{"compound": "NbAs", "space_group": "I41md", "experiment": "highest zone-centre phonon 268.2 cm⁻¹ (non-centrosymmetric body-centred tetragonal (NbAs type), single crystal, 300 K, polarized micro-Raman)", "method": "AM05", "remark": "without LO-TO splitting", "highest Γ-point phonon frequency [cm^-1]": 270}
{"compound": "Al3Ga3In2N8", "space_group": "Pm", "method": "PET-OMat-S (machine-learned potential)", "remark": "without LO-TO splitting", "highest Γ-point phonon frequency [cm^-1]": 748}
{"compound": "H6OsSr2", "space_group": "Fm-3m", "method": "DFT (PBEsol)", "remark": "without LO-TO splitting", "highest Γ-point phonon frequency [cm^-1]": 1896}
{"compound": "CuAu-ordered GaInP2", "system": "ε_[110] = +0.75%, uniaxial", "experiment": "unstrained GaInP2 (alloy, F-43m): highest zone-centre phonon 372 cm⁻¹ (infrared transmission)", "method": "DFT (PBEsol)", "remark": "without LO-TO splitting", "highest Γ-point phonon frequency [cm^-1]": 336}
{"compound": "Ga4Se3S", "space_group": "P3m1", "experiment": "Ga4Se3S (alloy, P-6m2): highest zone-centre phonon 324.9 cm⁻¹ (300 K, Raman scattering)", "method": "PBE+D3(BJ)", "remark": "without LO-TO splitting", "highest Γ-point phonon frequency [cm^-1]": 324}
{"compound": "Hf5CAs4", "space_group": "R-3m", "method": "MACE-MPA-0 (machine-learned potential)", "remark": "without LO-TO splitting", "highest Γ-point phonon frequency [cm^-1]": 375}
{"compound": "rock-salt HfC", "space_group": "Fm-3m", "system": "+2% biaxial strain in the (001) plane, other dimensions held", "method": "RPBE", "remark": "without LO-TO splitting", "highest Γ-point phonon frequency [cm^-1]": 418}
{"compound": "PbSeTeZn", "space_group": "R3m", "method": "DFT (LDA)", "remark": "without LO-TO splitting", "highest Γ-point phonon frequency [cm^-1]": 199}
{"compound": "AlGaPSb", "space_group": "Pmm2", "method": "DFT (r2SCAN)", "remark": "without LO-TO splitting", "highest Γ-point phonon frequency [cm^-1]": 398}
{"compound": "B20 ruthenium monosilicide", "method": "DFT (PBEsol)", "remark": "without LO-TO splitting", "highest Γ-point phonon frequency [cm^-1]": 447}
{"compound": "NbW2", "space_group": "I4/mmm", "system": "+0.8% (001) biaxial strain", "method": "DFT (PBE)", "remark": "without LO-TO splitting", "highest Γ-point phonon frequency [cm^-1]": 245}
{"compound": "InS", "space_group": "C2/m", "system": "-0.5% biaxial strain in the (001) plane", "experiment": "unstrained InS (Pnnm): highest zone-centre phonon 317.6 cm⁻¹ (single crystal, 300 K, Raman scattering)", "method": "revPBE+D3(BJ)", "remark": "without LO-TO splitting", "highest Γ-point phonon frequency [cm^-1]": 300}
{"compound": "Sr2CP2Cl2", "space_group": "C2/m", "system": "-2% biaxial strain in the (001) plane", "method": "DFT (PBE)", "remark": "without LO-TO splitting", "highest Γ-point phonon frequency [cm^-1]": 1284}
{"compound": "hcp elemental silver", "space_group": "P63/mmc", "system": "biaxially strained by -3% in the (0001) plane, cell otherwise fixed", "method": "PET-OMat-S (machine-learned potential)", "remark": "without LO-TO splitting", "highest Γ-point phonon frequency [cm^-1]": 176}
{"compound": "zinc-blende InAs", "space_group": "F-43m", "system": "+2.4% biaxial strain in the (111) plane", "experiment": "unstrained InAs (zincblende, F-43m): highest zone-centre phonon 217.4 cm⁻¹ (300 K, polarized micro-Raman)", "method": "CHGNet 0.3.0 (machine-learned potential)", "remark": "without LO-TO splitting", "highest Γ-point phonon frequency [cm^-1]": 119}
{"compound": "As3In4Sb", "space_group": "P-43m", "system": "+3% (001) biaxial strain", "method": "GFN1-xTB (tight binding)", "remark": "without LO-TO splitting", "highest Γ-point phonon frequency [cm^-1]": 217}
{"compound": "AlGaO3", "space_group": "R3c", "method": "DFT (PBE)", "remark": "without LO-TO splitting", "highest Γ-point phonon frequency [cm^-1]": 684}
{"compound": "CaP2Zn2", "space_group": "P-3m1", "system": "-2% (0001) biaxial strain", "method": "DFT (PBEsol)", "remark": "without LO-TO splitting", "highest Γ-point phonon frequency [cm^-1]": 307}
{"compound": "PbSeSn2Te2", "space_group": "P3m1", "method": "DFT (PBE)", "remark": "without LO-TO splitting", "highest Γ-point phonon frequency [cm^-1]": 136}
{"compound": "In4Sb3P", "space_group": "P-43m", "system": "-1.5% uniaxial strain along [110]", "method": "MACE-MPA-0+D3(BJ) (machine-learned potential)", "remark": "without LO-TO splitting", "highest Γ-point phonon frequency [cm^-1]": 292}
{"compound": "Hf2NbO8V", "space_group": "Pmm2", "method": "PET-OMat-S (machine-learned potential)", "remark": "without LO-TO splitting", "highest Γ-point phonon frequency [cm^-1]": 686}
{"compound": "MnP-type nickel monosilicide", "system": "under an applied pressure of 20 GPa", "experiment": "NiSi (Pnma): highest zone-centre phonon 398 cm⁻¹ (film, Raman scattering at room temperature)", "method": "PET-OMAD-S (machine-learned potential)", "remark": "without LO-TO splitting", "highest Γ-point phonon frequency [cm^-1]": 455}
{"compound": "Cd3Hg3Mg2S8", "space_group": "P222", "method": "PET-OMAD-S+D3(BJ) (machine-learned potential)", "remark": "without LO-TO splitting", "highest Γ-point phonon frequency [cm^-1]": 375}
{"compound": "LiZn2", "space_group": "P6/mmm", "method": "PET-OMat-S (machine-learned potential)", "remark": "without LO-TO splitting", "highest Γ-point phonon frequency [cm^-1]": 276}
{"compound": "antimony(III) sulfide", "system": "two-dimensional crystal", "method": "DFT (PBEsol)", "remark": "without LO-TO splitting", "highest Γ-point phonon frequency [cm^-1]": 290}
{"compound": "PdPtSi2", "space_group": "P4/mmm", "method": "PET-OMat-S (machine-learned potential)", "remark": "without LO-TO splitting", "highest Γ-point phonon frequency [cm^-1]": 302}
{"compound": "CoRuSi4", "space_group": "R-3m", "method": "PET-OMat-S (machine-learned potential)", "remark": "without LO-TO splitting", "highest Γ-point phonon frequency [cm^-1]": 335}
{"compound": "HgZnBiCl", "space_group": "P3m1", "method": "PET-OMat-S (machine-learned potential)", "remark": "without LO-TO splitting", "highest Γ-point phonon frequency [cm^-1]": 167}
{"compound": "AlGaIn2Sb4", "space_group": "R3m", "method": "PBE+D3(BJ)", "remark": "without LO-TO splitting", "highest Γ-point phonon frequency [cm^-1]": 313}
{"compound": "HfSe8TiZr2", "space_group": "P-4m2", "method": "DFT (PBE)", "remark": "without LO-TO splitting", "highest Γ-point phonon frequency [cm^-1]": 230}
{"compound": "BiTeF", "space_group": "P63mc", "method": "PBE+D3(BJ)", "remark": "without LO-TO splitting", "highest Γ-point phonon frequency [cm^-1]": 213}
{"compound": "fluorite-type In2Pt", "system": "cell parameters taken from PtSn2", "method": "MACE-MPA-0 (machine-learned potential)", "remark": "without LO-TO splitting", "highest Γ-point phonon frequency [cm^-1]": 119}